Computed values

r2SCAN meta-GGA gives Ba2LuO6Pu in C2/m, No. 12 a −ΔE_rxn for CO2 uptake of 1.91 eV per molecule and a first-step CO2 uptake by mass of 8.4 %.
HSE06 hybrid DFT gives ThSe3 (thorium triselenide) in P21/m, No. 11 a theoretical smallest direct gap of 1.92 eV.
r2SCAN meta-GGA predicts that O3-type sodium chromium disulfide has a B0 of 66 GPa.
HSE06 hybrid DFT gives LiBO2 (lithium metaborate) in I-42d, No. 122 a theoretical bandgap energy of 9.20 eV. In the lab, LiBO2 (P21/c) shows an optical gap of 7.56 eV (vacuum-UV transmission cutoff).
r2SCAN+rVV10 predicts that MgMnS2 in Pnnm, No. 58 has a maximum atomic magnetic moment μ_max of 4.30 Bohr magnetons, a Js of 0.00 T and an energy change from FM to the most stable non-FM ordering of -100 meV per magnetic atom.
HSEsol predicts that Li3LuO3 in C2/c, No. 15 has a formation energy per atom of -2.58 eV/atom.
DFT (PBE) gives B2Co2Er in P-1, No. 2 (remark: 4f levels left out) a theoretical bandgap energy of 0.00 eV.
r2SCAN meta-GGA gives Au3Hf6Rh4Sn7 in R3, No. 146 a volume of 22.2 A^3/atom.
r2SCAN+rVV10 predicts that N2O4 in P-1 has a formation energy per atom of -0.22 eV/atom.
HSE06 hybrid DFT predicts that Cl6K2LiRh in P-3m1, No. 164 has a theoretical bandgap energy of 3.30 eV.
PBEsol+U+V predicts that Ag2FeO8RbV2 in P-3, No. 147 has a d-orbital contribution to the valence band maximum from PBEsol+U+V of 54 %, an average Hubbard interaction ⟨U⟩ by the linear-response (LR) method of 6.56 eV and a mean extended Hubbard parameter V for metal–ligand pairs (linear response) of 1.36 eV.
HSE06 hybrid DFT predicts that β-sodium disulfide has a formation energy per atom of -0.92 eV/atom. When it is measured, the formation enthalpy is -398 kJ/mol for Na2S2 (powder, 298.15 K, experimental value quoted from the National Bureau of Standards tables).
r2SCAN meta-GGA predicts that UB in Cmcm has a magnetic moment per atom of 0.89 μ_B/atom.
r2SCAN+rVV10 gives AsCuNa2 in P63/mmc, No. 194 a volume of 19.2 A^3/atom.
r2SCAN meta-GGA gives CaGe4Ir4 in I422, No. 97 a theoretical bandgap energy of 0.00 eV.
r2SCAN+rVV10 gives PdS2 (palladium disulfide) in Cc, No. 9 a magnetic moment per atom of 0.00 μ_B/atom.
r2SCAN meta-GGA predicts that SrRhO3 in Pm-3m has a volume of 12.3 A^3/atom.
r2SCAN+U predicts that CoGeLi2O4 in Pc, No. 7 has a maximum atomic magnetic moment μ_max of 2.50 Bohr magnetons, a Js of 0.00 T and an energy change from FM to the most stable non-FM ordering of -2 meV per magnetic atom.
r2SCAN meta-GGA predicts that NPtV2 in P63/mmc, No. 194 has a theoretical density of 11.14 g/cm3, a cohesive energy of the solid of 5.90 eV/atom and a total density of states (TDOS) at EF of 0.64 per eV per atom.
r2SCAN+rVV10 predicts that Rb2PdBr4 in P4/mmm has a theoretical density of 3.94 g/cm3, a formation energy ΔEcp relative to the most competing phases of -3 meV/atom and a cohesive energy of the solid of 3.05 eV/atom.
r2SCAN, on the structure from HSEsol, of the electrons alone, at long wavelengths gives AsBe2Na2P in P4mm, No. 99 a refractive index n (r2SCAN) of 2.638 and a r²SCAN-calculated refractive index anisotropy Δn of 0.307.
r2SCAN+rVV10 gives CaS2Sn in P4/nmm, No. 129 a magnetic moment per atom of 0.00 μ_B/atom.
r2SCAN+rVV10 gives NaSr2Cu3As3 in P-62m a formation energy per atom of -0.73 eV/atom.
r2SCAN meta-GGA gives EuGe2Ir in Cmcm, No. 63 a B0 of 87 GPa.